DFT results

tetragonal Co2P2Y (I4/mmm), -1.6% biaxial strain in the (100) plane by revTPSS => calculated band gap 0.0 eV
orthorhombic ordered In0.4Ga0.2Al0.4Sb (Imm2) by DFT-PBEsol => calculated band gap 0.3 eV
Zn2SeTe (R-3m), on the lattice of Sn2SeTe by DFT-HSE06 => calculated band gap 0.0 eV [measured: unstrained ZnSe0.5Te0.5 (alloy, F-43m): band gap = 2.3 eV]
orthorhombic Ag2S2SiTe (Imm2) by DFT-HSE06 => calculated band gap 1.7 eV
rhombohedral Ga3Sr (R-3m) by r²SCAN+D4 => calculated band gap 0.0 eV
OsSbS (P21/c) by DFT (LDA) => calculated band gap 1.2 eV [measured: band gap = 1.2 eV (powder, 300 K, handbook value)]
CaMgAu2Sn (I-4m2) by DFT-HSE06 => calculated band gap 0.0 eV
hexagonal C2GaMgV4 (P-6m2) by DFT-HSE06 => calculated band gap 0.0 eV